formula, symmetry, system, method, remark, result, measured
Mg3CdV4F16, Imm2, -, r²SCAN+U, -, compression modulus 102 GPa, -
Ti₆O₇, R3̄, -, DFT (r2SCAN), the magnetic order is undecided, magnetic moment per atom 0.0 Bohr magnetons per atom, -
L10 TaIr, -, -, DFT (r2SCAN), -, average volume per atom 16 Å³/atom, TaIr (Pmma): volume 15.47 Å³/atom (diffraction)
CaLaAlO4, I4mm, -, DFT (r2SCAN), -, formation energy from the elements -3.5 eV/atom, -
Ca₈Zn₂Zr₃O₁₆, C2/m, -, DFT (r2SCAN), -, magnetic moment per atom 0.0 Bohr magnetons per atom, -
NaPaO₃, R3c, -, hybrid DFT (HSE06), -, computed minimum vertical gap between the valence and conduction bands 5.14 eV, -
Ag (metallic silver), R3̄m, -, r²SCAN+rVV10, -, average volume per atom 17 Å³/atom, Ag (Fm-3m): volume 17.06 Å³/atom (diffraction)
ilmenite-type magnesium metastannate, R3̄, -, "the study of doping limits (r²SCAN, against HSE06's band edges)", -, p-type doping limit above the VBM 2.02 eV; n-type dopability limit below the conduction-band minimum (CBM) 0.07 eV, -
Y₂PaRu, Pnma, -, DFT (r2SCAN), -, maximum magnetic moment on an individual atom 0.30 μB; Js 0.12 T; Fermi-level spin polarization magnitude 33 %, -
KSr₂LaGe₂Se₂S₆, P2₁/m, -, DFT-PBEsol, -, mass density 3.91 g/cm3; decomposition energy (negative if stable) 12 meV per atom, -
LiAlS₂ (lithium aluminum disulfide), R3̄m, -, r²SCAN+rVV10, -, rigidity modulus 52 GPa; elastic modulus (E) 124 GPa, -
MgSbF5, P4/n, -, DFT (r2SCAN), -, formation energy from the elements -2.9 eV/atom, -
ordered KTa₀.₅Nb₀.₅O₃, P4/mmm, -, hybrid DFT (HSE06), -, computed minimum vertical gap between the valence and conduction bands 3.36 eV; computed energy gap including spin-orbit interaction 2.91 eV; mass density 5.89 g/cm3; decomposition energy (negative if stable) 7 meV per atom, KTa0.5Nb0.5O3 (alloy): band gap 3.6 eV
TiIr₇, Fm3̄m, (1 1 0)-oriented surface, DFT (r2SCAN), -, surface energy 3.0 J m-2, -
NaLiIn2Te4, I-4, -, HSE06+D3, -, computed minimum vertical gap between the valence and conduction bands 2.36 eV; computed energy gap including spin-orbit interaction 2.09 eV; mass density 4.77 g/cm3; decomposition energy (negative if stable) 49 meV per atom, -
PbZnTeO₆, P321, -, hybrid DFT (HSE06), -, computed band gap Eg 1.5 eV, -
U₃Cu₃Sn₄, I4̄3d, face: (1 0 0), DFT (r2SCAN), -, ⟨γ⟩_Wulff 1.23 J m-2; flatness of the Wulff construction 1; Wulff shape elongation 1; particle sphericity from the Wulff construction 0.99; energy of formation of a 5 nm nanocrystal -0.044 eV/atom; relative area of the {100} form in the equilibrium morphology 4 %, -
BeHfO₃, C2/m, -, "a learned potential, on a structure that the potential relaxed and DFT didn't", -, "MLIP-relaxed volume (no DFT relaxation) 10.20 Å³/atom; MLFF formation energy E_form of the MLFF-optimised structure without DFT re-optimisation -3.407 eV/atom; MLP-predicted formation energy with respect to competing phases for a structure relaxed by the MLP only, without DFT 196 meV per atom", -
PtInSn, F-43m, (111) surface, RPBE, "on the In side of (111), nearest to In and Pt", "E_ads(dissociated CH₄, adjacent fragments, RPBE) 1.01 eV", -
Mn₃Fe₄Co₉, Pm3̄m, -, DFT (r2SCAN), -, formation energy from the elements -0.2 eV/atom, -
CsCaYTe₃, P2₁/m, -, hybrid DFT (HSE06), -, computed minimum vertical gap between the valence and conduction bands 1.99 eV; computed energy gap including spin-orbit interaction 1.72 eV, -
ordered Rb₀.₅K₀.₅LiO, C2/m, -, r²SCAN+rVV10, -, formation energy from the elements -1.6 eV/atom, -
BiTeI (bismuth tellurium iodide), P3m1, -, r²SCAN+D4, -, rigidity modulus 11 GPa; elastic modulus (E) 27 GPa, -
MgBeC, P4/nmm, -, DFT (r2SCAN), -, electronic contribution to the dielectric constant from r2SCAN 7.86, -
L21 Au₂CuAl, -, -, DFT (r2SCAN), -, average volume per atom 15 Å³/atom, -
Sc₂HfO₅, Cmc2₁, "(1 1 0)-oriented surface, against: GaAs", "HSE06, as a correction to r²SCAN", -, HSE06-calculated ionization energy (IE) 7.28 eV; depth of the HSE06 conduction band minimum below the vacuum level 0.78 eV, -
KAlSiTeSe3, P1, -, hybrid DFT (HSE06), -, computed minimum vertical gap between the valence and conduction bands 2.80 eV; computed energy gap including spin-orbit interaction 2.80 eV, -
Sc₂Zr₅GeS₁₄, P1̄, -, DFT (r2SCAN), -, average volume per atom 24 Å³/atom, -
Cu4Mg3TeO8, C2/m, -, hybrid DFT (HSE06), -, computed energy gap including spin-orbit interaction 1.69 eV; mass density 5.05 g/cm3; decomposition energy (negative if stable) 44 meV per atom, -
Li₂Ga₂TiGeO₈, P222₁, (1 1 0)-oriented surface, DFT (r2SCAN), -, VBM depth below vacuum 6.7 eV, -
Na₈CdSb₂O₁₀, P1̄, -, DFT (r2SCAN), -, mass density 4.53 g/cm3; decomposition energy (negative if stable) 17 meV per atom; energy of cohesion 3.76 eV/atom, -
Sn(BF₄)F, P2₁, -, r²SCAN+rVV10, -, compression modulus 23 GPa, -